DFT results

compound  symmetry  case  experiment  functional  V/N [Å3/atom]
C$_6$H$_4$F$_8$N$_2$O$_6$  P$\bar{1}$, #2  under 2 GPa  C6H4F8N2O6 (P-1) at ambient pressure: volume = 11.69 Å³/atom (293 K, diffraction)  PET-OMat-S+D3(BJ) (machine-learned potential)  9.9
tetragonal Al3 Cu1 Pr1  I4mm, tetragonal  -  -  PET-OMat-S (machine-learned potential)  19.3